r2SCAN gives Ni3CdGe2 [No. 191] a volume of 15 Å³/atom.
r²SCAN+U predicts that SrV4O9 [No. 85] has a volume of 13 Å³/atom. Experiment gives it a volume of 13.19 Å³/atom (diffraction).
r2SCAN gives Tb4CdS2 [No. 63] a volume of 25 Å³/atom.
r2SCAN gives La2SnTe [I41/amd] a volume of 35 Å³/atom.
r²SCAN+U gives CoMnV4O12 [No. 5] a volume of 14 Å³/atom.
r2SCAN predicts that Sr-åkermanite (distrontium magnesium disilicate) has a volume of 14 Å³/atom. In the lab, it shows a volume of 13.81 Å³/atom (293 K, diffraction).
HSE06 predicts that Ca4CdS5 [No. 160] has a volume of 30 Å³/atom.
r2SCAN gives LaPt2Si2 [No. 139] a volume of 18 Å³/atom.
r²SCAN+U gives PdCr2O6 [No. 136] a volume of 10 Å³/atom.
SCAN gives beryllium telluride [No. 216] a volume of 22 Å³/atom.
r2SCAN predicts that Cr3Pt [No. 223] has a volume of 14 Å³/atom. In the lab, it shows a volume of 13.08 Å³/atom (diffraction).
r²SCAN+rVV10 gives CrMoS4 [No. 187] a volume of 18 Å³/atom.
r2SCAN predicts that W2FeB2 [No. 127] has a volume of 10 Å³/atom.
r²SCAN+rVV10 predicts that InAsSe [No. 62] has a volume of 27 Å³/atom.
r²SCAN+U gives Ti2VO5 [No. 8] a volume of 12 Å³/atom.
r²SCAN+U gives distrontium copper trioxide [No. 71] a volume of 14 Å³/atom. When it is measured, the volume is 14.54 Å³/atom (diffraction).
r²SCAN0 predicts that BaMg2P2 [No. 164] has a volume of 25 Å³/atom.
r²SCAN+U+rVV10 predicts that Magnéli phase tetravanadium heptoxide has a volume of 10 Å³/atom. As measured, V4O7 (P-1) has a volume of 10.04 Å³/atom (diffraction).
r2SCAN gives MgMn2 [No. 194] a volume of 17 Å³/atom.
HSE06 gives Mn5O8 [C2/m] a volume of 10 Å³/atom. Experiment gives it a volume of 10.42 Å³/atom (diffraction).
r2SCAN gives Cu2GaAlTe4 [No. 82] a volume of 27 Å³/atom.
r²SCAN+rVV10 gives NaInSe2 [No. 166] a volume of 24 Å³/atom. Experimentally, NaInSe2 (R-3m) has a volume of 23.79 Å³/atom (diffraction).
r²SCAN+U predicts that Fe2P2O7 [P21/c] has a volume of 11 Å³/atom. Experimentally, it has a volume of 10.37 Å³/atom (296 K, diffraction).
r2SCAN gives BaMg2Si2O7 [C2/c] a volume of 13 Å³/atom. Experimentally, it has a volume of 13.19 Å³/atom (diffraction).
r2SCAN gives Sc4HfN4 [No. 166] a volume of 13 Å³/atom.
r2SCAN gives CsBeScSe3 [No. 63] a volume of 27 Å³/atom.
r2SCAN gives GdFe4B [P6/mmm] a volume of 13 Å³/atom.
r2SCAN predicts that MgZn2P2 [No. 164] has a volume of 17 Å³/atom.
r2SCAN gives Li3N [P6/mmm] a volume of 11 Å³/atom. Measurements on it find a volume of 11.36 Å³/atom (diffraction).
r2SCAN gives Na2HgGeSe4 [I-42m] a volume of 25 Å³/atom.
r2SCAN predicts that Li2SnF6 [P-31m] has a volume of 11 Å³/atom.
r²SCAN+rVV10 gives BaZnOSe [No. 63] a volume of 21 Å³/atom.